DFT results

compound & space group & system & lab value & method & remark & net moment [μB/atom] \\
\hline
fluorite AmO$_{2}$ & - & ε$_{biax}$ = +0.75% in the (001) plane & - & HSE06 & - & 1.7 \\
RuAgF$_{6}$ & R$\bar{3}$ & ε_[0001] = +2.4%, uniaxial & - & SCAN & doubtful: the run may have ended in a false, metastable or unconverged electronic or spin state & 0.1 \\
Co$_{9}$CuSn$_{2}$ & P$\bar{3}$m1 & - & - & r²SCAN & - & 1.2 \\
Mn$_{2}$CoGe & P4/mmm & ε$_{biax}$ = -1.5% in the (001) plane & unstrained Mn2CoGe (F-43m): saturation moment per atom 0.7475 μB (polycrystal, 5 K, SQUID) & PBEsol+SOC & - & 1.2 \\
Nb$_{2}$MoCo & P4/mmm & - & - & TPSS & - & 0.3 \\
CrCu$_{2}$ & I4/mmm & same cell size and shape as CrAu$_{2}$ & - & rev-vdW-DF2 & - & 0.0 \\
MnRhNiIn & Pmmm & - & - & r²SCAN & - & 1.2 \\
VMn$_{2}$Ge & P4/mmm & ε$_{biax}$ = -2.4% in the (100) plane & - & OFR2 & - & 0.2 \\
Co2NiIn2 & R3m & - & - & PBEsol+SOC & - & 0.6 \\
CsRbIrCl$_{4}$Br$_{2}$ & I$\bar{4}$m2 & - & - & GAM & - & 0.1 \\
Ni$_{3}$PO$_{7}$ & R3m & - & - & PBE+U & - & 0.0 \\
Fe$_{3}$Cd$_{2}$B$_{2}$ & Cmmm & same cell size and shape as Fe$_{3}$Al$_{2}$B$_{2}$ & - & PBEsol & - & 0.6 \\
VMnSe$_{5}$ & P2$_{1}$/m & - & - & HSE06 & - & 0.6 \\
Cr$_{2}$InC & P6$_{3}$/mmc & same cell size and shape as V$_{2}$InC & - & AM05 & - & 0.4 \\
MoMnAs & P4/nmm & - & - & revTPSS & not the ground state & 1.1 \\
Fe$_{4}$CoGa$_{5}$ & P4/mmm & (001) biaxial strain, ε$_{∥}$ = +2%, ε$_{⊥}$ = 0 & - & BEEF-vdW & - & 0.3 \\